Calculated properties

SCAN+rVV10 predicts that SiGe8C (R3m) has a density of states within about 0.2 eV of the Fermi level of 0.061 states/eV per atom.

r2SCAN predicts that chalcopyrite copper gallium diselenide (+1.5% biaxial strain in the (110) plane) has a volume of 22.2 Å³ per atom. When unstrained CuGaSe2 (I-42d) is measured, the volume is 21.76 Å³/atom (293 K, diffraction).

HSE06 gives CdCN2 (cadmium cyanamide) (R-3m) a volume of 13.3 Å³ per atom. When it is measured, the volume is 13.10 Å³/atom (diffraction).

r2SCAN gives cubic dicalcium stannide a calculated band gap of 0.89 eV. In experiments on Ca2Sn (PbCl2 type, Pnma), the band gap is 0.9 eV.